Crystal & Symmetry & Case & Functional & Remark & Result & measured \\
\hline
tetragonal GeO2 & - & at p = 3 GPa & PET-MAD-S 1.6 (machine-learned potential) & without LO-TO splitting & top zone-centre optical mode 858 cm^-1 & GeO2 (rutile, P42/mnm) at ambient pressure: highest zone-centre phonon 870 cm⁻¹ (single crystal, nonpolarized backscattering Raman) \\
Mg3Zr2O7 & Cmc21 & - & LAK & doubtful: it includes the strain energy of another functional's geometry & formation energy per atom -3.31 eV per atom & - \\
FeAsS & P21/c & -3% biaxial strain in the (100) plane, other dimensions held & LDA & doubtful & direction-averaged hole mass m_h (harmonic mean) 1.243 m₀; energy relative to the unstrained structure 41.17 meV per atom & - \\
TiSe2O6 & P2_1/c & -1.5% equibiaxial strain in (100) & SevenNet-0 (machine-learned potential) & without LO-TO splitting & top zone-centre optical mode 852 cm^-1 & - \\
Sc4C2Ge & R3m & - & rev-vdW-DF2 & - & formation energy per atom -0.25 eV per atom & - \\
Mg2Co11In7 & P2/m & - & PBE & - & computed E_g sampled on the k-grid (possibly larger than the full-zone gap, set to 0 when less than 0.1 eV) 0.00 eV & - \\
SnPbGe2 & R3m & uniaxially strained by +1% along [0001], zero transverse strain & PBEsol & - & computed E_gap 0.00 eV & - \\
Ca2Co10Bi3 & R3m & - & PBE & - & lattice parameter a 5.114 angstrom; cell length c 62.79 angstrom & - \\